Calculated properties

MgZnC (space group No. 129), SL with (m, n) = (1, 1); HSE06; calculated density: 4.595 g/cm³; average distance from each atom to its closest neighbor: 2.283 angstrom; lattice constant a: 3.740 angstrom; c-axis lattice parameter: 5.253 angstrom; mean Mg–neighbor distance (4 nearest neighbors): 2.279 angstrom; mean Zn–neighbor distance (4 nearest neighbors): 2.292 angstrom
ZrNbC (space group No. 164), SL with (m, n) = (2, 2); PBEsol; formation energy: -0.58 eV atom⁻¹
MoPd2 (space group I4/mmm); r²SCAN+SOC; average volume per atom: 14.9 Å3/atom
Ru2BC (space group P-6m2), 1 + 1 superlattice; PBEsol; DOS near E_F (about ±0.4 eV): 0.358 states/eV per atom; G_Hill: 155.7 GPa; E_VRH: 407.6 GPa; elastic modulus C11: 530.7 GPa; elastic modulus C12: 285.3 GPa; elastic modulus C13: 185.8 GPa
zinc-blende ZnS (space group F-43m); r2SCAN; average volume per atom: 19.6 Å3/atom [measured: volume 19.78 Å³/atom (diffraction)]
Ni3Cu (space group No. 12); LDA; DOS near E_F (about ±0.4 eV): 1.427 states/eV per atom; spin polarization ratio near the Fermi energy: -46.90 %; largest single-site spin moment (m_max): 0.472 Bohr magnetons
PtRhIn4 (space group No. 59), SL with (m, n) = (2, 2); MS0 (remark: doubtful: the k-mesh, or the interpolation on it, may be too coarse); DOS near E_F (about ±0.4 eV): 0.419 states/eV per atom
ScRh2NiB (space group P4/mmm); SevenNet-0 (machine-learned potential); average volume per atom: 13.6 Å3/atom
TaNb5 (space group No. 164); r2SCAN; formation energy: 0.00 eV atom⁻¹
TiNiPt2AlGa (space group No. 25), SL with (m, n) = (1, 1); HSE06 (remark: doubtful: it includes the strain energy of another functional's geometry); formation energy: -0.76 eV atom⁻¹
K2Na2PoTe (space group P4mm), 1 + 1 superlattice; HSE06; strong optical absorption onset E_onset at 10 μm⁻¹: 3.451 eV; optical reflectivity at a wavelength of 589 nm: 15.19 %; refractive index at a wavelength of 589 nm: 2.277; Im(ñ) at 589 nm: 0.001; refractive index at a wavelength of 193 nm: 1.468; Im(ñ) at 193 nm: 1.656
NiAgIn4 (space group No. 127), SL with (m, n) = (2, 2); vdW-DF3-opt1; average volume per atom: 20.1 Å3/atom
Co3Ni3Cu2 (space group Pmn21), 2 + 2 superlattice; MACE-MPA-0 (machine-learned potential); G_Hill: 79.16 GPa; E_VRH: 206.7 GPa; Poisson's ratio (Voigt–Reuss–Hill average): 0.306; longitudinal sound speed in the polycrystalline material: 5.628 km/s; transverse sound velocity v_t of the polycrystalline aggregate: 2.976 km/s; θ_D^el: 443.4 K
BaEuZn4Si3Ge (space group No. 8), SL with (m, n) = (2, 2); HSE06; average volume per atom: 20.0 Å3/atom
MgHfZrIn (space group No. 51), SL with (m, n) = (1, 1); HSE06; DOS near E_F (about ±0.4 eV): 0.666 states/eV per atom
Fe3CuBi2Sb2Te4 (space group No. 1), SL with (m, n) = (2, 2); HISS (remark: not the ground state); calculated band gap E_g: 0.00 eV
CdHgSe2 (space group No. 115), SL with (m, n) = (3, 3); HSE06; calculated band gap E_g: 0.25 eV
calcium peroxide (space group No. 139); OFR2; CBM effective mass: 1.38 m0
chalcopyrite MgSiAs2 (space group I-42d); PBEsol; CBM effective mass: 0.34 m0
Ag4PtAu (space group No. 164), SL with (m, n) = (1, 1); PET-MAD-S 1.6 (machine-learned potential); formation energy: -0.03 eV atom⁻¹
NbVFe (space group No. 59), SL with (m, n) = (2, 2); PBEsol; K_0: 223 GPa
galena (lead(II) sulfide); GW (G0W0@PBEsol); calculated band gap E_g: 0.80 eV [measured: band gap 0.41 eV (powder, diffuse reflectance)]
1T-palladium diselenide (space group No. 164); HSE06+D3(BJ); elastic modulus C33: 87.65 GPa; elastic modulus C44: 34.13 GPa; Poisson's ratio (Voigt–Reuss–Hill average): 0.307
Sc4AuCuAgCd (space group No. 160), SL with (m, n) = (1, 1); WC; DOS near E_F (about ±0.4 eV): 0.931 states/eV per atom